DFT results

Crystal  Space group  System  Theory  Mean atomic volume [A^3/atom]  experiment
HgScAu  P-62m, #189  -  DFT-PBEsol  19.5  -
cobalt antimony sulfide (CoSbS)  P2_1/c, #14  -  PET-OMat-S (machine-learned potential)  17.3  CoSbS (Pmn21): volume = 17.15 Å³/atom (diffraction)
DyRu2BP  Cmcm, #63  -  DFT-PBEsol  14.6  -
ordered Cd0.75Hg0.25Te  Pmm2, #25  -  DFT (r2SCAN)  35.3  -
Ga2Al2N3P  Cm, #8  under uniaxial strain of +1% in the [001] direction  DFT-PBEsol  13.0  -
Ag5Cu3  I4mm, #107  under uniaxial strain of -3% in the [100] direction  PET-OMAD-S (machine-learned potential)  14.6  -
TaFeN4  P2_12_12, #18  -  hybrid DFT (HSE06)  8.9  -
ordered Cs2Se0.25S0.25Te0.5  P2/m, #10  -  DFT-PBEsol  50.9  -
LaNbO4  I41/a  -  DFT (r2SCAN)  14.1  LaNbO4 (C2/c): volume = 13.85 Å³/atom (diffraction)
Hf3Ga3Al2  Pmmm, #47  -  PET-OMAD-S (machine-learned potential)  17.4  -
NaLiRaSnSe4  I-4, #82  -  DFT-PBEsol  28.5  -
In5Al3P4Sb4  R3m  -  HSEsol  27.3  -
BiTe2Br4  P-1  -  HSE06+D3  37.8  -
KHf2PbO6  C2/c  -  DFT (r2SCAN)  17.4  -
BaYCo2O5  P4/mmm, #123  without spin polarization  DFT (r2SCAN)  11.8  BaYCo2O5 (P4/mmm): volume = 12.61 Å³/atom (diffraction)
PdCu  R-3m, #166  -  BLYP  14.7  PdCu (Pm-3m): volume = 13.34 Å³/atom (diffraction)